DFT results

revPBE run on lutetium orthoniobate (#4) (remark: doubtful: it includes the strain energy of another functional's geometry) finished: E_form = -2.87 eV/atom
PET-MAD-S 1.6 (machine-learned potential) run on Pb2Ge (Fm-3m) finished: E_form = 0.25 eV/atom
PBEsol+D3(BJ) run on rock-salt GaN (Fm-3m) (remark: doubtful: it includes the strain energy of another functional's geometry) finished: E_form = -0.31 eV/atom [experiment: GaN (P63mc): formation enthalpy -130 kJ/mol (a quantity whose measured values have been debated)]
PET-OMat-S (machine-learned potential) run on VMnC (I-4m2) finished: E_form = -0.21 eV/atom
DFT-PBE run on BaFe₂ZrO₆ (#146) (remark: doubtful: it includes the strain energy of another functional's geometry) finished: E_form = -2.19 eV/atom
PET-OMat-S (machine-learned potential) run on MoRuSi (F-43m) finished: E_form = -0.22 eV/atom
RPBE run on CoIn₂ (#15) finished: E_form = 0.11 eV/atom
DFT (LDA) run on LiSbZr₂O₆ (#12) finished: E_form = -2.90 eV/atom
MACE-MPA-0 (machine-learned potential) run on cubic cadmium hafnate finished: E_form = -2.42 eV/atom
DFT-PBE run on Hf3InN4 (Pm-3m) (remark: doubtful) finished: E_form = -1.03 eV/atom
PET-MAD-S 1.6 (machine-learned potential) run on Ag₄AsCl (#166) finished: E_form = -0.01 eV/atom
DFT-PBE run on TbCo6Si6 (P6/mmm) finished: E_form = -0.55 eV/atom
PBEsol+D3 run on In₂Al₃As₄Sb (#160) (remark: doubtful: it includes the strain energy of another functional's geometry) finished: E_form = -0.26 eV/atom
DFT (LDA) run on Eu₄Ag₃InAs₄ (#187) finished: E_form = -0.76 eV/atom
PBE+D3 run on Pb₃Si (#156) finished: E_form = 0.42 eV/atom
PET-OMat-S (machine-learned potential) run on RuCo₃GeSi₃ (#146) finished: E_form = -0.49 eV/atom
LAK run on Ag₃CuIn₈ (#21) (remark: doubtful: it includes the strain energy of another functional's geometry) finished: E_form = 0.04 eV/atom
SCAN run on FeCo₃ (#123) finished: E_form = -0.05 eV/atom
SevenNet-l3i5 (machine-learned potential) run on Ba₂LaAg₃O₆ (#123) finished: E_form = -1.60 eV/atom
PET-OMat-S (machine-learned potential) run on Hf₂Zr₅N₇ (#12), C2/m order with 33% unlike pairs finished: E_form = -1.82 eV/atom
DFT (r2SCAN) run on ZrWC₂ (#25) finished: E_form = -0.10 eV/atom
DFT (r2SCAN) run on HfAu (#221) finished: E_form = -0.45 eV/atom
MACE-MPA-0 (machine-learned potential) run on TiTaB2 (R-3m) finished: E_form = -0.53 eV/atom
DFT-PBE run on MoWO₅ (#38) finished: E_form = -2.02 eV/atom
DFT (r2SCAN) run on AgNbS₃ (#146), R3 order with 50% unlike pairs finished: E_form = -0.73 eV/atom
PET-OMat-S (machine-learned potential) run on Hf₂ZrCN₂ (#139) finished: E_form = -1.56 eV/atom
optB88-vdW run on TaSiC₂ (#160) (remark: doubtful: it includes the strain energy of another functional's geometry) finished: E_form = -0.02 eV/atom
DFT (r2SCAN) run on aluminum orthotantalate (#119) (remark: doubtful: it includes the strain energy of another functional's geometry) finished: E_form = -3.17 eV/atom
PET-OMAD-S (machine-learned potential) run on K₂HCl (#127) finished: E_form = -1.03 eV/atom
PET-OMat-S (machine-learned potential) run on Ti₂MnCo (#123) finished: E_form = -0.41 eV/atom
DFT (r2SCAN) run on Ni₃Sb (#221) finished: E_form = -0.11 eV/atom [experiment: Ni3Sb (δ, Pmmn): formation enthalpy -75.3 kJ/mol, or -0.195 eV/atom]
DFT (LDA) run on In₂GaAlO₆ (#8) (remark: doubtful: it includes the strain energy of another functional's geometry) finished: E_form = -2.24 eV/atom